Computed values

Within PET-OMat-S (machine-learned potential), an In atom occupying a Si lattice site (InSi) (site 5 of 5) in PbGeSi14 (No. 111) (1/28 substitution) is found to have a substitution energy of 0.84 eV.
Within DFT-PBE, Pt2Pd3Sr (No. 65) is found to have a cell volume per atom of 19.0 Å3/atom.
In the lab, bulk SnMgN2 (alloy, Fm-3m) shows a band gap of 2.3 eV. Within DFT (LDA), the (11-20) facet of SnMgN2 (No. 187) (thickness t = 7.5 Å) is found to have a calculated Eg of 0.00 eV.
Within DFT-PBE, SnMg4GeSi2N8 (No. 1) is found to have a Mg2GeSiN4–Mg2SnSiN4 mixing energy (P21 endmembers as reference) of 5.112 meV atom⁻¹.